{"formula": "Al2CS", "sg": "R3m", "case": "-1.2% biaxial strain in the (0001) plane", "xc": "GGA-PBE", "relative change in the (0001) interplanar spacing [%]": 0.512}
{"formula": "CaMn2Se3", "sg": "P-3m1", "xc": "r²SCAN", "remark": "not the ground state", "magnetic moment per atom [μB per atom]": 1.67}
{"formula": "ZrWS4", "sg": "Pc", "xc": "PET-MAD-S 1.6 (machine-learned potential)", "isotropic shear modulus μ (Hill approximation) [GPa]": 37.72, "E_VRH [GPa]": 101.3, "Hill-averaged Poisson ratio": 0.343, "vL (polycrystal) [km s⁻¹]": 5.203, "transverse acoustic velocity vT in polycrystalline form [km s⁻¹]": 2.542, "Debye temperature from elastic constants [K]": 317.9}
{"formula": "GdFeB4", "sg": "Pbam", "xc": "PBE+U", "formation energy [eV per atom]": -0.55}
{"formula": "wurtzite aluminium arsenide", "sg": "P63mc", "case": "-3% biaxial strain in the (0001) plane", "observed": "unstrained AlAs (F-43m): smallest direct gap 3.1 eV", "xc": "GLLB-SC", "computed direct band gap [eV]": 3.202}
{"formula": "Li2MnTa3O8", "sg": "R3m", "xc": "MACE-MPA-0 (machine-learned potential)", "mean atomic volume [Å^3/atom]": 12.0}
{"formula": "CoPtFe2", "sg": "P2/m", "xc": "MACE-MPA-0 (machine-learned potential)", "K0 [GPa]": 190}
{"formula": "rhombohedral graphite (C)", "sg": "R-3m", "xc": "LDA", "lowest zone-center optical phonon frequency (negative if imaginary) [cm⁻¹]": 879.8}
{"formula": "Ba2BiSbO6", "sg": "R-3", "case": "+1.6% biaxial strain in the (10-10) plane", "observed": "unstrained Ba2BiSbO6 (R-3): a = 6.059, c = 14.781 Å (diffraction)", "xc": "GGA-PBEsol", "unit-cell parameter c [Å]": 14.86, "mass per unit volume [g/cm³]": 7.415, "mean nearest-neighbour (NN) spacing [Å]": 2.182, "minimum first-shell distance around Bi [Å]": 2.312, "longest Bi–neighbour distance in the first coordination sphere [Å]": 2.334, "relative change in the (10-10) interplanar spacing [%]": -2.162}
{"formula": "WC-type hafnium(III) nitride", "case": "at 5 GPa", "xc": "LDA", "remark": "doubtful: it includes the strain energy of another functional's geometry", "ΔH relative to P63/mmc [meV/atom]": 378.9}
{"formula": "Ti3VSi2Ge2", "sg": "Pmmm", "case": "+1.6% biaxial strain in the (001) plane, other dimensions held", "xc": "r²SCAN", "remark": "doubtful: the average over energy may be far from the value at the Fermi level itself, and can even change the other way", "density of states within about 0.2 eV of the Fermi energy [states/eV per atom]": 0.593}
{"formula": "Sc2BiSbSe4Te2", "case": "sheet, +2% biaxial strain in its plane", "xc": "r²SCAN", "CBM effective mass [m_e]": 0.20}
{"formula": "manganese monoselenide", "sg": "R-3m", "case": "at 4 GPa", "observed": "MnSe (P63mc) at ambient pressure: volume 24.70 Å³/atom (diffraction)", "xc": "PET-OMat-S (machine-learned potential)", "mean atomic volume [Å^3/atom]": 18.3}
{"formula": "KSrCO3F", "sg": "P-6m2", "case": "+3% biaxial strain in the (11-20) plane", "xc": "GGA-PBEsol", "strain energy [meV/atom]": 7.385, "mean in-plane stress (negative in compression) [GPa]": 2.509}
{"formula": "BaSrHfTiO6", "sg": "Cm", "case": "+2% uniaxial strain along [001], other dimensions held", "xc": "GGA-PBE", "applied uniaxial stress (σ > 0 for tension) [GPa]": 5.580}
{"formula": "MnCrP2", "sg": "P-3m1", "xc": "GGA-PBE", "formation energy [eV per atom]": -0.51}